First-principles data

Crystal	Space group	System	Theory	Remark	Magnetic moment per atom [μ_B/atom]	measured
MnFePtNi	Cmmm	-	PBEsol	-	1.69	-
Co-Cu-Al compound Co2Cu3Al2	R3m, #160	+0.5% biaxial strain in the (0001) plane	PBEsol	-	0.37	-
lanthanum ruthenium aluminum oxide La2RuAlO6	P4/mmm, #123	at 3 GPa	PBE	-	0.00	-
Co-Cu compound Co6Cu	R-3m, #166	+2% biaxial strain in the (0001) plane	LDA	-	1.32	-
Gd2IrZn3	P63/mmc	-	PBE+U	-	2.48	-
FeNiB2	Amm2	+1% uniaxial strain along [010]	AM05	-	0.22	-
Ce-Ag-Ga compound CeAg2Ga2	I4/mmm, #139	on the lattice of CeIr2Ga2	PBEsol	-	0.07	-
FeNbO4	Cmmm	spins ferromagnetic	WC	-	0.79	-
lithium chromium sulfide LiCrS2	P-3m1, #164	-	PBEsol	not the ground state	0.75	-
rubidium cobalt oxide Rb3Co2O4	Cmcm, #63	-	PBE+U	-	0.33	-
L10 NiFe	-	+1.5% biaxial strain in the (001) plane	PBE	-	1.64	unstrained Fe0.5Ni0.5 (alloy, Fm-3m): saturation moment per atom = 1.65 μB (magnetisation)
MnSe	Pmc21	-3% uniaxial strain along [100]	r2SCAN	-	0.00	-
V2AsPO8	I-4, #82	on the lattice of Al2AsPO8	LDA+U	-	0.33	-
barium monoferrite (BaFe2S4)	-	+2% uniaxial strain along [100], other dimensions held	PBE	-	0.00	-
Fe2S2Se	-	sheet	PBE	not the ground state; doubtful	0.38	-
gold zirconium manganese fluoride Au2Zr2MnF14	C2/m, #12	-	PBE+U	-	0.26	-
NiMn2SnO6	R3	-1.5% biaxial strain in the (0001) plane	HSE03	-	0.60	-
ZrCu3O4	P2/m	at 1.5 GPa	PBEsol	-	0.11	-
Tl2InVF6	Fm-3m	-	PBE	-	0.20	-
NiO	-	sheet	LDA	-	0.25	-
Hf2TiVO8	Cmm2	-	SCAN	-	0.08	-
scandium iron aluminum oxide Sc2FeAlO6	P4/mmm, #123	at 12 GPa	revTPSS	-	0.11	-
bismuth ruthenium iron oxide Bi2RuFeO6	C2/m, #12	at 4.5 GPa	LDA	-	0.42	-
titanium yttrium aluminum oxide TiYAl2O6	P-3m1, #164	-	r2SCAN	-	0.10	-